Simulation summary

ZnCd3Se4 (Cm) / DFT-PBEsol / heat of formation -0.6 eV atom⁻¹
hexagonal ReB2 (P63/mmc), -1% uniaxial strain along [0001] / DFT-r2SCAN / cell volume per atom 9 Å³/atom [experiment: unstrained ReB2 (P63/mmc): volume = 9.08 Å³/atom (diffraction)]